- ordered PbHf0.5Ti0.5O3 (space group I4mm), (100) in-plane biaxial strain of +2%: GGA-PBEsol cell volume per atom 13.4 Å^3/atom
- vacancy-ordered double perovskite Cs2WCl6: GGA-PBE cell volume per atom 32.7 Å^3/atom [measured: volume = 29.87 Å³/atom (293 K, diffraction)]
- MnBO3 (space group R-3c): GGA-PBEsol cell volume per atom 8.9 Å^3/atom
- MgHgBe3S5 (space group R3m): GGA-PBEsol cell volume per atom 17.7 Å^3/atom
- W2TeO9 (space group Cmmm), ε_[100] = -3.6%, uniaxial: GGA-PBE cell volume per atom 14.7 Å^3/atom
- Sn2GeSi (space group R3m): GGA-PBEsol cell volume per atom 29.0 Å^3/atom
- C3Si7 (space group R3m): GGA-PBEsol cell volume per atom 13.1 Å^3/atom
- VZrSSe3 (space group P3m1): PBE+D3(BJ) cell volume per atom 20.9 Å^3/atom
- NdPd2Si2 (space group I4/mmm), (001) in-plane biaxial strain of +2.4%: SevenNet-0 (machine-learned potential) cell volume per atom 18.3 Å^3/atom
- AgPb3 (space group I4/mmm), (100) in-plane biaxial strain of -1.5%: PET-OMat-S (machine-learned potential) cell volume per atom 28.3 Å^3/atom
- MoAg (space group Cmme): EAM (force field) cell volume per atom 16.8 Å^3/atom
- ordered CdS0.5Te0.5 (space group P3m1), ε_[11-20] = +1%, uniaxial: Stillinger-Weber (force field) cell volume per atom 29.3 Å^3/atom